Computed values

PBEsol predicts that a neutral O vacancy (site 4 of 5) in In2GeSiO7 [Cm] (33-atom cell) has a maximum atomic displacement in the host lattice of 0.287 Å. r2SCAN gives a (100)-cut slab of TiSi (approximately 7 Å thick, with Hf on the outermost Ti sites) a WF of 3.61 eV. PET-OMat-S+D3(BJ) (machine-learned potential) predicts that a freestanding sheet of SrSbSe3 [R-3, no. 148] (1L) has a formation energy of -0.70 eV atom⁻¹. PBEsol predicts that the (001) face of Fe [Fm-3m, no. 225] (8.5-Å-thick slab) (remark: doubtful) has a magnetic moment of 1.57 μB per atom. PET-OMAD-S (machine-learned potential) predicts that In2Al2As3Sb [Amm2, no. 38] has a formation energy of -0.23 eV atom⁻¹. HSE06@PBE predicts that a freestanding sheet of WMoO4Br4 [Pm, no. 6] (2 layers thick) has an ionization potential (IP) of 7.56 eV. optB88-vdW predicts that MnS [Cmc2_1, no. 36] has a maximum site-projected spin moment of 4.068 Bohr magnetons. In the lab, MnS (α, Fm-3m) shows an ordered moment of 5 μB (for Mn, 4.2 K). PBE predicts that a (001)-cut slab of Ni3In2Sb2 (thickness: approx. 10 Å, indexing: ordered cell) (remark: doubtful) has an average DOS within approximately ±0.2 eV of the Fermi level of 0.644 states/eV per atom. SevenNet-l3i5 (machine-learned potential) predicts that InGa5Al2P8 [I-4] has a longitudinal wave speed cL in a polycrystal of 5.787 km/s, a transverse acoustic velocity vT in polycrystalline form of 3.235 km/s and a Debye temperature (elastic) of 385.8 K. LAK predicts that InSb-I has a computed direct band gap of 0.273 eV. In experiments on it, the band gap is 0.17 eV (zinc blende, 300 K, FTIR transmittance). PBE gives cobalt incorporated on the iron sublattice in InFeO3 [R32, no. 155] (1-in-8 replacement) a net spin magnetic moment per cell of 1 Bohr magnetons and a maximum site-projected spin moment of 3.807 Bohr magnetons. AM05 gives SrAg2 [Imma, no. 74] (remark: doubtful: it includes the strain energy of another functional's geometry) a formation energy of -0.27 eV atom⁻¹. PBEsol predicts that SnGe [R-3m] (remark: doubtful) has an average DOS within approximately ±0.2 eV of the Fermi level of 0.066 states/eV per atom. WC gives a neutral cadmium self-interstitial in MgCd2PAs [P3m1, no. 156] (30 atoms per supercell, pure elements as reference) (remark: doubtful: it includes the strain energy of another functional's geometry) a formation energy E_f of 2.48 eV. PBE gives the (11-20) face of LaY [R3m, no. 160] (5.5-Å-thick slab) an avg. NN distance rNN of 3.481 Å, a film thickness t from the outermost nuclear positions of 3.748 Å and a minimum interatomic distance of 3.396 Å. PW91 predicts that rubidium incorporated on the barium sublattice (site 2 of 2) in Ba3Hf2SnO9 [P4/mmm, no. 123] (1-in-6 replacement) (remark: doubtful) has a net spin magnetic moment per cell of 0.120 Bohr magnetons and a maximum site-projected spin moment of 0.009 Bohr magnetons. PBE predicts that CsTlBr3 [Pm-3m, no. 221] has a V/N of 40.4 Å³/atom. PBE gives a (11-20)-cut slab of Ni (thickness ≈ 8 Å) a magnetic moment of 0.68 μB per atom. PBE predicts that phosphorus incorporated on the tin sublattice (10-fold site) in Au2CdHfSn2 [R3m, no. 160] (1-in-8 replacement) has an average DOS within approximately ±0.4 eV of the Fermi level of 0.283 states/eV per atom. WC gives LiBiO3 [R-3c, no. 167] a formation energy of -1.19 eV atom⁻¹. PBEsol gives the (11-20) face of InGaN2 [P3m1, no. 156] (10.1-Å-thick slab) an electron affinity (EA) of 4.70 eV. PBE+D3(BJ) predicts that a freestanding sheet of TaAsCl [R3m, no. 160] (3 layers thick) has an avg. NN distance rNN of 2.586 Å, an out-of-plane distance between the outermost atoms of 17.76 Å and a mean layer spacing of 6.962 Å. HSE06@PBE gives the (11-20) surface of GaAl2PAs2 [P3m1] (4.0 Å film) a computed band gap Eg of 2.60 eV. SCAN gives a (010)-cut slab of WMo (~9 Å thick ({110} of the parent cubic lattice), outermost Mo replaced by Ta) a WF of 4.85 eV. r2SCAN gives the (010) face of In2GaAs3 [Cc, no. 9] (6.3-Å-thick slab) an ionization potential (IP) of 5.18 eV. PBE+D3(BJ) predicts that WMoS4 [Pmmn, no. 59] has a formation energy of -0.98 eV atom⁻¹. rSCAN predicts that the (010) face of Ga4PAsSb2 [Cm, no. 8] (6.2-Å-thick slab) has an ionization potential (IP) of 5.15 eV. WC gives the (11-20) face of CrPtTe2 [P-3m1, no. 164] (6.2-Å-thick slab) an average DOS within approximately ±0.2 eV of the Fermi level of 0.645 states/eV per atom and a maximum site-projected spin moment of 3.659 Bohr magnetons. WC gives a (0001)-cut slab of Cu3Sn (thickness ≈ 8 Å) an average DOS within approximately ±0.2 eV of the Fermi level of 0.283 states/eV per atom. GFN1-xTB (tight binding) gives antimony incorporated on the germanium sublattice in GeSi3 [Pmc2_1, no. 26] (1-in-8 replacement) a computed maximum gap around the Fermi energy of 0.240 eV and a computed HOMO-LUMO energy gap ΔEHL of 0.000 eV. HSE06@PBE predicts that HfGe2N4 [R3m, no. 160] has a computed maximum gap around the Fermi energy of 2.046 eV and a computed HOMO-LUMO energy gap ΔEHL of 2.046 eV. r2SCAN predicts that the (001) face of B20 MnSi (4.5-Å-thick slab) (remark: doubtful: it includes the strain energy of another functional's geometry) has a surface energy of 1.73 J/m^2.